Calculated properties

compound	symmetry	functional	ΔH_f [eV/atom]	experimental value
pyrite-type nickel disulphide	Pa3̄, No. 205	DFT-LDA	-0.43	formation enthalpy = -131.38 kJ/mol (298 K)
YNiSi3	Cmmm	rev-vdW-DF2	-0.71	-
Zr5Ge3	P63/mcm	hybrid DFT (HSE06)	-0.92	-
triiron aluminide (Fe₃Al)	Fm3̄m, No. 225	rev-vdW-DF2	-0.19	formation enthalpy = -78 kJ/mol (assessed experimental data)